crystal & symmetry & method & volume [A^3/atom] & experimental value \\
\hline
W2MoS5Se & Cm, monoclinic & PBE+D3(BJ) & 17.7 & - \\
KSrCl3 & P4/mbm, tetragonal & PBE & 34.1 & - \\
AuCu3-type ScIn3 & - & PBEsol & 22.1 & volume = 22.18 Å³/atom (diffraction) \\
CrNbO4 & I41md & MACE-MPA-0 (machine-learned potential) & 11.4 & - \\
Sc2Al3InN6 & Cm & vdW-DF-cx & 10.3 & - \\
wurtzite indium(III) phosphide & P6_3mc, hexagonal & PBE & 26.5 & InP (F-43m): volume = 25.41 Å³/atom (diffraction) \\
4H-carborundum & - & PBE & 10.5 & SiC (24-layer polytype, R3m): volume = 10.37 Å³/atom (diffraction) \\
thenardite (Na2SO4) & Fddd & PET-OMat-S (machine-learned potential) & 13.1 & volume = 12.67 Å³/atom (diffraction) \\